Calculated properties

We ran BLYP on tetragonal Mg3Ag4Al (space group I4/mmm) (in the Mg3Pd4Al lattice) and found that its calculated band gap is 0.00 eV.
When hexagonal ordered SrAuP0.5As0.5 (space group P-6m2) is calculated with LDA, the calculated band gap is 0.00 eV.
We ran rSCAN on orthorhombic Li2GeSe3 (space group Imm2) and found that its calculated band gap is 0.91 eV.
We ran LDA on S (space group P3221) (+1.5% biaxial strain in the (11-20) plane) (remark: doubtful: it relaxed to a cell whose proportions differ from the given one's by over 8%) and found that its calculated band gap is 1.46 eV. As measured, unstrained S (Fddd) has a band gap of 2.65 eV (direct).
We ran HSE06 on cubic ScSn2TaO6 (space group Fm-3m) and found that its calculated band gap is 2.79 eV.
When CsSbN2 (space group Fd-3m) (at 4 GPa) is calculated with LC-ωPBE, the calculated band gap is 7.72 eV.
When TiMo2TaS8 (space group P-6m2) is calculated with LDA, the calculated band gap is 0.00 eV.
When monoclinic CdPbHg4Se2Te4 (space group C2) is calculated with HSE06, the calculated band gap is 1.80 eV.
We ran HSE06 on cubic KBaSrO6At (space group F-43m) and found that its calculated band gap is 3.51 eV.
We ran HSE06 on Ti2MoGe6 (space group C222) and found that its calculated band gap is 0.00 eV.
When trigonal In3AlNSb3 (space group P3m1) (in the In3AlNAs3 lattice) is calculated with HSE06, the calculated band gap is 0.00 eV.
When PtTi4Al5 (space group P4/m) (+2.4% uniaxial strain along [001], other dimensions held) is calculated with HSE06, the calculated band gap is 0.00 eV.
We ran SCAN+rVV10 on cubic P (space group Pm-3m) (pressurized to 5 GPa) and found that its calculated band gap is 0.00 eV. In experiments on P (black phosphorus (orthorhombic), Cmce) at ambient pressure, the band gap is 0.33 eV (4.4 K, scanning tunneling spectroscopy).
When rhombohedral Mg2Be3SSe4 (space group R3m) is calculated with HSE06, the calculated band gap is 3.34 eV.
When triclinic C4H8N10O8 (space group P-1) (biaxially strained by +1.6% in the (010) plane, cell otherwise fixed) is calculated with ωB97X, the calculated band gap is 8.62 eV.
We ran HSE06 on tetragonal MoRu2Ni (space group P4/mmm) (in the NbRu2Ni lattice) and found that its calculated band gap is 0.00 eV.
When Ta2NiAs (space group P21/m) (+2% biaxial strain in the (100) plane, other dimensions held) is calculated with r2SCAN, the calculated band gap is 0.00 eV.
We ran HSEsol on cubic PbIn2O4 (space group Fd-3m) (in the CaIn2O4 lattice) and found that its calculated band gap is 3.09 eV.
We ran HSE06+D3 on hexagonal BI3 (space group P6_3/m) (pressurized to 2 GPa) and found that its calculated band gap is 3.39 eV.
When La2ScSn2 (space group Immm) is calculated with PBEsol, the calculated band gap is 0.00 eV.
When C6Cl6 (space group P21/c) (-0.5% biaxial strain in the (100) plane) is calculated with LDA, the calculated band gap is 3.57 eV.
When monoclinic Cd3AlGa2Bi3Te3 (space group Cm) (ordering with Cm symmetry, 67% of pairs unlike) is calculated with MS0, the calculated band gap is 0.00 eV.
We ran revTPSS on HfPdAgAl (space group F-43m) and found that its calculated band gap is 0.00 eV.
When Mg2CuInSe4 (space group I-4) (at 6 GPa) is calculated with PBE0, the calculated band gap is 2.89 eV.
When rhombohedral MgSc2SnO6 (space group R3) is calculated with DD-RSH-CAM, the calculated band gap is 6.69 eV.
When delta′-NbN (space group P63/mmc) (at 1.5 GPa) is calculated with LDA (VWN), the calculated band gap is 0.00 eV. As measured, NbN (Fm-3m) at ambient pressure has a band gap of 0 eV (a metal, no gap).
We ran HSE06 on RuPd3Ir2Si3 (space group Ima2) and found that its calculated band gap is 0.00 eV.
We ran HSE06 on orthorhombic TiRhPtCu (space group Pmmm) (pressurized to 4.5 GPa) and found that its calculated band gap is 0.00 eV.
When Li6AsSb (space group P-6m2) is calculated with HSE06, the calculated band gap is 0.90 eV.
When tetragonal MgBeSi2As4 (space group I-4) (biaxially strained by -2% in the (001) plane) is calculated with MN15, the calculated band gap is 3.01 eV.
When monoclinic SbS2 (space group C2/m) (biaxially strained by +3% in the (001) plane, cell otherwise fixed) is calculated with HSE06+D3(BJ), the calculated band gap is 1.71 eV.
When monoclinic AuCu5Sn6 (space group C2/m) (+2.25% shear deformation between [001] and [010]) is calculated with r2SCAN, the calculated band gap is 0.00 eV.